{"compound": "HfSe2", "space_group": "Pa-3", "method": "LDA+SOC", "remark": "doubtful: it includes the strain energy of another functional's geometry", "energy of formation [eV per atom]": -1.0}
{"compound": "ordered HgS0.75Se0.25", "space_group": "R-3m", "system": "at 1.5 GPa", "method": "PBE", "lattice constant a [Å]": 3.947, "lattice constant c [Å]": 38.89, "density [g/cm³]": 9.278, "mean distance to the nearest neighbour [Å]": 2.782, "mean distance from the Hg site to its 6 nearest neighbours [Å]": 2.797}
{"compound": "Zr2N2O", "space_group": "P21/m", "system": "started as P-1", "method": "HSE06+D3(BJ)-ATM", "computed band gap [eV]": 2.1}
{"compound": "SnS2", "system": "sheet, +0.75% biaxial strain in its plane", "method": "HSE06@PBE", "computed smallest direct gap [eV]": 2.604}
{"compound": "Ta8C5", "space_group": "R-3m", "method": "SevenNet-0 (machine-learned potential)", "bulk modulus [GPa]": 277}
{"compound": "GaAl6NAs6", "space_group": "Imm2", "method": "PET-OMAD-S+D3(BJ) (machine-learned potential)", "volume [Å³ per atom]": 20}
{"compound": "Pt2PdTiSi4", "space_group": "Pm", "system": "on the lattice of Pt2PdNiSi4", "method": "WC", "density of states within about 0.2 eV of the Fermi level [states/eV per atom]": 0.541}
{"compound": "Mg2GeSiO6", "space_group": "R3", "system": "+1% biaxial strain in the (0001) plane", "method": "rigid-ion Morse (force field)", "energy relative to the unstrained cell [meV/atom]": 2.882, "mean in-plane stress, positive in tension [GPa]": 4.736}
{"compound": "LiC", "space_group": "Fm-3m", "method": "MACE-MPA-0 (machine-learned potential)", "volume [Å³ per atom]": 9, "observed": "LiC (Immm): volume = 11.99 Å³/atom (diffraction)"}
{"compound": "alpha-Sn2P2O7", "space_group": "P21/c", "system": "-1.5% biaxial strain in the (001) plane", "method": "PBEsol", "longest distance from Sn to its first shell of neighbours [Å]": 2.256, "strain normal to the (001) plane [%]": 0.561}
{"compound": "corundum-type Ga2O3", "method": "LDA", "remark": "doubtful: it includes the strain energy of another functional's geometry", "energy of formation [eV per atom]": -2.1, "observed": "Ga2O3 (C2/m): formation enthalpy = -1080 kJ/mol (298 K)"}
{"compound": "PbVNAs", "space_group": "P3m1", "method": "LDA", "density of states within about 0.2 eV of the Fermi level [states/eV per atom]": 0.645, "mean Fermi velocity [10⁵ m/s]": 4.749, "spin polarisation near the Fermi level [%]": 15.82, "largest spin moment on one atom [μB]": 0.828}
{"compound": "ordered W0.5Mo0.5N", "space_group": "Pmm2", "system": "+1% biaxial strain in the (010) plane", "method": "PBE", "longest distance from Mo to its first shell of neighbours [Å]": 2.247, "strain normal to the (010) plane [%]": -0.625}
{"compound": "wurtzite InAs", "space_group": "P63mc", "method": "PBE", "volume [Å³ per atom]": 30, "observed": "InAs (F-43m): volume = 27.79 Å³/atom (diffraction)"}
{"compound": "Co10B4CTe", "space_group": "I422", "system": "-2% biaxial strain in the (001) plane", "method": "MACE-MPA-0 (machine-learned potential)", "energy relative to the unstrained cell [meV/atom]": 8.503, "mean in-plane stress, positive in tension [GPa]": -7.433}
{"compound": "B2NP", "space_group": "P3m1", "method": "GFN1-xTB (tight binding)", "computed smallest direct gap [eV]": 1.177}
{"compound": "CdI2-type SnSe2", "system": "+4.5% shear strain between [1-100] and [11-20]", "method": "PBE+D3", "remark": "without LO-TO splitting", "top optical phonon [cm⁻¹]": 238}
{"compound": "NiPd", "space_group": "R-3m", "method": "PET-OMat-S (machine-learned potential)", "volume [Å³ per atom]": 13}
{"compound": "RuV3O8", "space_group": "Cmmm", "method": "CHGNet 0.3.0 (machine-learned potential)", "remark": "doubtful: it relaxed to a cell whose proportions differ from the given one's by over 8%; without LO-TO splitting", "top optical phonon [cm⁻¹]": 647}
{"compound": "ilmenite-type LiNbO3", "method": "GW (G₀W₀@PBEsol)", "computed smallest direct gap [eV]": 5.788, "observed": "LiNbO3 (R3c): smallest direct gap = 4.3 eV (single crystal, 298 K, direct transition)"}
{"compound": "Sr2AgAuSb2", "space_group": "P-6m2", "system": "on the lattice of Sr2AgAuBi2", "method": "PBE", "density of states within about 0.2 eV of the Fermi level [states/eV per atom]": 0.039}
{"compound": "Ge2SbGaTe5", "space_group": "P3m1", "method": "revPBE", "remark": "doubtful: it includes the strain energy of another functional's geometry", "energy of formation [eV per atom]": -0.1}
{"compound": "ordered Hf0.5Ti0.5Cl4", "space_group": "P2", "method": "PBE", "remark": "doubtful", "mean electron mass [electron masses]": 4.91}
{"compound": "bct In", "system": "at 2 GPa", "method": "PBE", "resistivity times mean free path, ρλ (in the basal plane) [10⁻¹⁶ Ω m²]": 6.864, "resistivity times mean free path, ρλ (along c) [10⁻¹⁶ Ω m²]": 7.609}